Calculated properties

Calculations on NdTiGe (P4/nmm) with r2SCAN yield a bulk modulus of 79 GPa.

With r2SCAN, we obtain for Cu2ZnSe2S (Cmc21) a bulk modulus of 75 GPa.

Calculations on cubic perovskite strontium manganese trioxide with r²SCAN+U yield a bulk modulus of 189 GPa. In experiments on SrMnO3 (6-layer polytype, P63/mmc), the bulk modulus is 143.7 GPa (powder, synchrotron XRD in diamond anvil cell).

Calculations on γ-eucryptite (LiAlSiO4) (Pc) with r2SCAN yield a bulk modulus of 61 GPa.

Calculations on As1 N1 O1 Th2 (P3m1, #156) with r2SCAN yield a bulk modulus of 135 GPa.

With r2SCAN, we obtain for defect chalcopyrite zinc selenogallate a bulk modulus of 44 GPa. Experiment gives ZnGa2Se4 (defect stannite, I-42m) a bulk modulus of 47 GPa (powder, 300 K, high-pressure X-ray diffraction).

With r²SCAN+rVV10, we obtain for Ag2 Cd1 Se1 Si1 Te3 (Cm, #8) a bulk modulus of 47 GPa.

With PBEsol, we obtain for Cr2AlC MAX phase (P63/mmc) a bulk modulus of 203 GPa. In the lab, Cr2AlC (P63/mmc) shows a bulk modulus of 138 GPa (polycrystal, ultrasonic speeds of sound).

Calculations on ErNi3Si (I4mm) with r2SCAN yield a bulk modulus of 154 GPa.

Calculations on TiV2O7 (Pa-3) with r²SCAN+U yield a bulk modulus of 68 GPa.

Calculations on Au1 Gd1 Te2 (P-421m, #113) with r2SCAN yield a bulk modulus of 46 GPa.

Calculations on C2 V3 (Immm, #71) with r2SCAN yield a bulk modulus of 225 GPa.

With r²SCAN+rVV10, we obtain for anhydrous lithium hydroxide (P4/nmm, #129) a bulk modulus of 26 GPa. Measurements on it find a bulk modulus of 11.4 GPa (neutron powder diffraction).

With r²SCAN+rVV10, we obtain for Ba3 N1 Sn1 (P63/mmc, #194) a bulk modulus of 26 GPa.

Calculations on Sn3Se3S (P21/m) with r2SCAN yield a bulk modulus of 16 GPa.

With r2SCAN, we obtain for GaNb3O9 (C2/c) a bulk modulus of 21 GPa.